Computed values

Q: What does SG4 give for C14H14I6Sn (space group Cc) (at 3 GPa) (remark: doubtful: the gap is so narrow that the bands may be inverted)?
A: The directionally averaged hole effective mass (harmonic mean) is 0.702 m_e.

Task: estimate the HSE result for InFeMn<sub>6</sub>O<sub>2</sub> (space group Fm-3m) (biaxially strained by -2.4% in the (001) plane).
Answer: net magnetization 2.69 μB per atom

Task: estimate the r²SCAN result for WC (space group P2<sub>1</sub>3).
Answer: cell volume per atom 10.6 Å³ per atom
Experiment gives WC (P-6m2) a volume of 10.38 Å³/atom (300 K, diffraction).

Task: estimate the HSE result for TbPtSb (space group F-43m) (remark: doubtful).
Answer: computed bandgap 0.85 eV

Q: What does MS2 give for HgTiMg<sub>2</sub> (space group P4/mmm)?
A: The cell volume per atom is 19.0 Å³ per atom.

Q: What does r2SCAN+SOC give for TiW<sub>3</sub>C<sub>2</sub>Ge<sub>2</sub> (space group P3m1) (same cell size and shape as Nb<sub>3</sub>TiC<sub>2</sub>Ge<sub>2</sub>)?
A: The near-Fermi-level density of states (DOS, window half-width ≈ 0.2 eV) is 0.394 states/eV per atom.

Task: estimate the HSEsol result for CdMgLi<sub>2</sub>N<sub>2</sub> (space group R3m).
Answer: computed minimum direct band gap 1.453 eV and directionally averaged hole effective mass (harmonic mean) 0.556 m_e

Task: estimate the PET-OMAD-S (machine-learned potential) result for SnCdPb<sub>3</sub>Te<sub>5</sub> (space group R3m) (biaxially strained by +0.8% in the (0001) plane).
Answer: energy relative to the unstrained structure 0.598 meV per atom and average in-plane normal stress (+ tensile, − compressive) 0.381 GPa

Task: estimate the mBJ result for InTaP2O8 (space group C2/m) (remark: doubtful).
Answer: directionally averaged hole effective mass (harmonic mean) 3.457 m_e

Task: estimate the HSE result for Ni<sub>4</sub>PtFe<sub>2</sub> (space group Imm2) (remark: doubtful: it includes the strain energy of another functional's geometry).
Answer: E<sub>form</sub> -0.20 eV per atom

Q: What does HSE give for Al<sub>2</sub>InGaN<sub>4</sub> (space group C2/m) (+1.5% uniaxial strain parallel to [001])?
A: The cell volume per atom is 9.7 Å³ per atom.

Q: What does r²SCAN give for CoLa<sub>3</sub>O (space group Pm-3m)?
A: The computed bandgap is 0.00 eV.

Q: What does HSE give for SnSi4O9 (space group C2) (at 3 GPa)?
A: The computed bandgap is 4.46 eV.

Q: What does MS0 give for PtRh<sub>2</sub>Mg<sub>6</sub> (space group P-3m1) (biaxially strained by +2% in the (0001) plane)?
A: The near-Fermi-level density of states (DOS, window half-width ≈ 0.2 eV) is 0.268 states/eV per atom, the energy relative to the unstrained structure is 8.154 meV per atom and the average in-plane normal stress (+ tensile, − compressive) is 3.922 GPa.

Q: What does r²SCAN give for GaYI<sub>2</sub>Cl<sub>2</sub> (space group P-1) ((001) plane strained biaxially by +2%, remaining dimensions unchanged) (remark: doubtful)?
A: The electron effective mass m* is 1.43 m_e.

Q: What does rev-vdW-DF2 give for CrPdSe<sub>4</sub> (space group P2/m) (ferromagnetic (100) planes stacked antiferromagnetically)?
A: The near-Fermi-level density of states (DOS, window half-width ≈ 0.4 eV) is 0.484 states/eV per atom, the maximum atom-resolved spin moment is 2.643 Bohr magnetons and the energy relative to the FM-initialized state is 15.86 meV per Cr atom.